DFT results

Q: What does LC-ωPBE give for rhombohedral CsRbHCl (R3m) (biaxial ε_∥ = -0.8%, (0001) plane)?
A: The V/N is 34.8 Å³ per atom.

Q: What does r²SCAN give for tetragonal Ag₂CuAl (P4/mmm)?
A: The V/N is 15.1 Å³ per atom.

Task: estimate the PET-OMat-S (machine-learned potential) result for orthorhombic Bi₂OSe₂ (Cmc2₁).
Answer: V/N 25.6 Å³ per atom

Task: estimate the GGA-PBEsol result for tetragonal magnesium telluride (MgTe) (P4₂/mnm).
Answer: V/N 34.9 Å³ per atom
In the lab, MgTe (P63mc) shows a volume of 33.00 Å³/atom (diffraction).